Relaxed structures from a DFT study of Pt on Li's site in LiTaO3 (R3c)

They can include metastable forms and reference structures, such as a clean host or a free molecule. Learned potentials proposed many of the starting structures, and made any amorphous part.

A periodic cell (Li15O48PtTa16, charge +4, atomic moments summing to 0.9 μB), relaxed in r2SCAN with forces of up to 0.25 eV/Å left:
80
Lattice="5.1374 -8.8982 0 -5.1374 -8.8982 0 -5.1374 -2.9661 -9.201" pbc="T T T"
Li -7.639 -16.271 -9.176
Li -5.126 -11.964 -9.194
Li -2.641 -16.293 -9.14
Pt -0.007 -11.85 -8.877
Ta -5.14 -14.83 -8.462
Ta -7.547 -10.344 -8.53
Ta -2.724 -10.286 -8.499
Ta -5.171 -6.093 -8.525
O -4.259 -19.533 -7.592
O -1.532 -11.729 -7.572
O -4.493 -4.334 -7.594
O -4.114 -16.139 -7.513
O -6.787 -15.052 -7.517
O -1.635 -15.039 -7.506
O -4.509 -13.272 -7.53
O -6.707 -11.699 -7.497
O -4.239 -10.553 -7.477
O -7.062 -8.862 -7.504
O -1.911 -8.863 -7.53
O -4.144 -7.259 -7.493
Li -7.674 -13.358 -6.965
Li -5.145 -17.745 -6.916
Li -2.601 -13.393 -6.932
Li -5.156 -8.882 -6.718
Ta -2.588 -16.324 -6.156
Ta -2.561 -7.401 -6.158
Ta -5.121 -11.879 -6.148
Ta -0.007 -11.875 -5.983
O -3.604 -17.652 -5.225
O -3.204 -14.786 -5.189
O -6.12 -13.201 -5.183
O -0.953 -13.246 -5.158
O -3.461 -12.095 -5.22
O -0.695 -10.352 -5.165
O -5.755 -10.342 -5.204
O -3.574 -8.716 -5.214
O -6.07 -7.652 -5.224
O -0.918 -7.622 -5.199
O -3.197 -5.852 -5.221
O -3.469 -3.12 -5.177
Li -5.114 -14.852 -4.681
Li -5.103 -6.027 -4.658
Li -2.642 -10.377 -4.566
Li -7.664 -10.312 -4.602
Ta -2.579 -13.39 -3.865
Ta -5.135 -8.899 -3.863
Ta -0.042 -8.872 -3.879
Ta -2.491 -4.427 -3.893
O -1.647 -18 -2.918
O -4.229 -13.54 -2.896
O 0.951 -13.487 -2.902
O -1.926 -11.833 -2.907
O -4.113 -10.215 -2.925
O 0.997 -10.199 -2.89
O -1.64 -9.092 -2.867
O 0.647 -7.352 -2.914
O -4.504 -7.331 -2.942
O -1.586 -5.781 -2.882
O -1.894 -2.915 -2.874
O -1.59 -14.681 -2.84
Li -2.59 -16.347 -2.425
Li -5.109 -11.816 -2.342
Li -2.612 -7.443 -2.349
Li -0.014 -11.804 -2.226
Ta 0.106 -14.712 -1.696
Ta 0 -5.931 -1.667
Ta -2.564 -10.462 -1.619
Ta 2.502 -10.362 -1.633
O -0.856 -16.281 -0.569
O -0.618 -13.323 -0.602
O -3.598 -11.711 -0.613
O 1.577 -11.667 -0.601
O -0.939 -10.607 -0.616
O -3.331 -8.873 -0.602
O 1.978 -8.805 -0.621
O -0.972 -7.294 -0.626
O -3.495 -6.164 -0.606
O 1.652 -6.108 -0.614
O -0.688 -4.409 -0.623
O -0.865 -1.551 -0.586

A periodic cell (Li15O48PtTa16, atomic moments summing to 0.9 μB), relaxed in r2SCAN with forces of up to 0.11 eV/Å left:
80
Lattice="5.1374 -8.8982 0 -5.1374 -8.8982 0 -5.1374 -2.9661 -9.201" pbc="T T T"
Li -7.656 -16.354 -9.178
Li -5.235 -11.86 -9.158
Li -7.655 -7.383 -9.141
Ta -5.121 -14.815 -8.473
Ta -7.726 -10.383 -8.484
Ta -2.618 -10.401 -8.524
Ta -5.078 -5.978 -8.438
O -4.197 -19.463 -7.479
O -4.125 -16.149 -7.516
O -6.769 -15.057 -7.512
O -1.621 -15.036 -7.512
O -4.485 -13.291 -7.5
O -6.692 -11.691 -7.518
O -1.592 -11.744 -7.509
O -4.221 -10.561 -7.494
O -7.057 -8.851 -7.525
O -1.968 -8.887 -7.501
O -4.125 -7.327 -7.497
O -4.451 -4.487 -7.421
Li -5.155 -8.908 -6.857
Li -0.018 -8.906 -6.901
Li -2.538 -4.458 -6.867
Li -2.569 -13.379 -6.823
Ta -2.558 -16.329 -6.188
Ta 0.027 -11.88 -6.202
Ta -5.123 -11.844 -6.186
Ta -2.557 -7.435 -6.181
O -3.551 -17.64 -5.216
O -3.191 -14.781 -5.225
O -6.121 -13.191 -5.225
O -1.001 -13.169 -5.21
O -3.487 -12.059 -5.21
O -5.772 -10.326 -5.211
O -0.631 -10.347 -5.228
O -3.552 -8.742 -5.176
O -6.04 -7.619 -5.225
O -0.901 -7.635 -5.234
O -3.197 -5.898 -5.216
O -3.47 -3.173 -5.241
Li -2.543 -10.392 -4.565
Li -5.128 -5.918 -4.639
Li 0.031 -5.948 -4.557
Li -2.554 -1.488 -4.556
Ta -2.566 -13.344 -3.881
Ta -5.118 -8.885 -3.885
Ta -0.007 -8.908 -3.904
Ta -2.522 -4.425 -3.915
O -1.677 -17.964 -2.967
O 0.642 -7.362 -2.969
O -1.959 -2.882 -2.969
O -1.545 -14.647 -2.915
O -4.212 -13.553 -2.917
O 0.934 -13.485 -2.95
O -1.923 -11.804 -2.925
O -4.151 -10.216 -2.886
O 1.013 -10.223 -2.92
O -1.636 -9.119 -2.928
O -4.494 -7.345 -2.91
O -1.563 -5.757 -2.911
Li -2.61 -16.236 -2.396
Li -0.009 -11.815 -2.279
Li -2.542 -7.429 -2.258
Li -0.031 -2.983 -2.323
Ta 0.09 -14.71 -1.643
Ta -2.558 -10.402 -1.569
Ta 2.516 -10.317 -1.58
Ta -0.01 -5.96 -1.579
O -0.889 -2.047 -0.757
O -0.613 -13.229 -0.656
O -3.514 -11.72 -0.564
O 1.59 -11.666 -0.584
O -0.914 -10.579 -0.605
O -3.146 -8.834 -0.641
O 1.7 -8.826 -0.641
O -1.005 -7.276 -0.629
O 1.673 -6.155 -0.649
O -3.451 -6.107 -0.629
O -0.961 -15.901 -0.512
Pt 4.54 -8.98 -0.488
O -0.606 -4.506 -0.54
